DFT results

Task: estimate the LDA result for Ta2Zr2SiGe (Imma) (remark: doubtful: it includes the strain energy of another functional's geometry).
Answer: formation enthalpy -0.71 eV atom⁻¹

Q: What does HSE06+D3 give for Al2Mg2S3Te2 (P-3m1) ((0001) biaxial strain, ε = -0.8%)?
A: The computed Eg^dir is 3.742 eV, the E_strain is 1.186 meV/atom and the direction-averaged in-plane stress σip (positive for tension) is -0.969 GPa.

Q: What does PBEsol give for ZrNa2Se3 (C2/m)?
A: The mean clamped-ion dielectric constant is 7.729 and the long-wavelength index of refraction (isotropic average) is 2.780.

Task: estimate the rVV10 result for SnMg (Pm-3m) (remark: doubtful: it includes the strain energy of another functional's geometry).
Answer: formation enthalpy -0.06 eV atom⁻¹

Q: What does r2SCAN give for W5V3 (Im-3m) ((110) biaxial strain, ε = -0.75%)?
A: The DOS within ~0.2 eV of EF is 0.541 states/eV per atom, the E_strain is 2.246 meV/atom and the direction-averaged in-plane stress σip (positive for tension) is -3.213 GPa.

Task: estimate the DD-RSH-CAM result for AgK3Rb2O2Te (Pmm2).
Answer: computed band gap 3.78 eV

Q: What does PBEsol give for Sc3NiZn2 (P4/mmm)?
A: The basal-plane ρλ is 9.990 10⁻¹⁶ Ω m², the product of resistivity and electron mean free path along the c direction is 12.08 10⁻¹⁶ Ω m², the νH is 0.300, the longitudinal acoustic velocity (polycrystalline average) is 5.349 km/s, the shear sound speed (polycrystalline) is 2.858 km/s and the Debye temperature (elastic) is 369.6 K.

Task: estimate the MS-PBEl result for Fe3PdC (Pm-3m).
Answer: net magnetic moment μ 1.70 Bohr magnetons per atom

Task: estimate the HSE06 result for ordered Cu5Sn0.5Ge0.5 (C2/m) (at 6 gigapascals).
Answer: DOS within ~0.4 eV of EF 0.213 states/eV per atom

Task: estimate the PBEsol+D3(BJ) result for nitrogen (N) (P63/mmc) (at 1.5 gigapascals).
Answer: computed band gap 6.20 eV
As measured, N2 (Pa-3) has an optical gap of 8.5 eV (film, 6 K, VUV absorption).

Q: What does r2SCAN give for ordered W0.375Mo0.625 (Im-3m)?
A: The atomic volume is 15.8 A^3/atom.

Task: estimate the HSE06 result for B19 PtTi ([100], [010] shear strain component = +1.12%).
Answer: computed band gap 0.00 eV

Task: estimate the PBEsol result for ZnCu2I4 (I-42m).
Answer: CBM effective mass 0.21 m₀

Task: estimate the SevenNet-l3i5 (machine-learned potential) result for Nb2SiSb3 (P-4m2).
Answer: G_Hill 35.37 GPa, isotropic Young's modulus in the Voigt–Reuss–Hill (VRH) scheme 98.16 GPa, c11 169.8 GPa, c12 161.4 GPa, c13 94.71 GPa and c33 272.4 GPa

Q: What does HSEsol give for Ga3InP2Sb2 (Pm) (ε_[100] = -3%, uniaxial)?
A: The atomic volume is 24.5 A^3/atom.

Q: What does HSE06 give for GeTiO4 (Pmc21) (remark: doubtful: it relaxed to a cell whose proportions differ from the given one's by over 8%)?
A: The atomic volume is 14.4 A^3/atom.

Q: What does PET-OMat-S+D3(BJ) (machine-learned potential) give for Al2In2P3As (R3m)?
A: The atomic volume is 23.4 A^3/atom.

Task: estimate the PBEsol+DMFT result for CsCl-type rhodium aluminide (ε_[110] = +2%, uniaxial).
Answer: maximum long-time d-shell magnetic moment in the paramagnetic phase 0.053 μ_B, instantaneous d-shell moment (maximum over sites) 1.122 μ_B and effective mass enhancement 1.077

Q: What does PBEsol+D3 give for ordered ZnSe0.75Te0.25 (Cm)?
A: The harmonic average of the effective mass of holes over crystal directions is 0.280 m₀, the G_Hill is 22.32 GPa, the isotropic Young's modulus in the Voigt–Reuss–Hill (VRH) scheme is 60.56 GPa, the νH is 0.357 and the longitudinal acoustic velocity (polycrystalline average) is 4.219 km/s.

Q: What does PBEsol give for NiMg2 (I4/mcm)?
A: The G_Hill is 32.07 GPa, the isotropic Young's modulus in the Voigt–Reuss–Hill (VRH) scheme is 82.85 GPa, the c11 is 99.78 GPa, the c12 is 64.22 GPa, the c13 is 38.29 GPa and the c33 is 115.4 GPa.

Q: What does LDA give for TaAu (Pmmn) (remark: without LO-TO splitting)?
A: The maximum zone-center phonon frequency (no LO-TO splitting) is 175 cm⁻¹.

Q: What does DD-r²SCANH give for LiNbO3-type zinc metatitanate (R3c) ((0001) biaxial strain, ε = -3%)?
A: The computed band gap is 4.92 eV.
Experiment gives unstrained ZnTiO3 (R-3) a band gap of 3.1 eV.

Task: estimate the r2SCAN result for RbNa2YCl6 (R3).
Answer: harmonic average of the effective mass of holes over crystal directions 3.780 m₀, G_Hill 7.27 GPa, isotropic Young's modulus in the Voigt–Reuss–Hill (VRH) scheme 19.21 GPa, c11 28.00 GPa and c12 15.19 GPa

Q: What does HSE06 give for K2InCl5 (C2)?
A: The mass density is 2.129 g/cm^3, the average nearest-neighbor distance is 2.640 Å, the unit-cell edge length a is 13.51 Å, the b is 6.300 Å, the length of lattice vector c is 8.210 Å and the interaxial angle β in the conventional cell is 124.3 deg.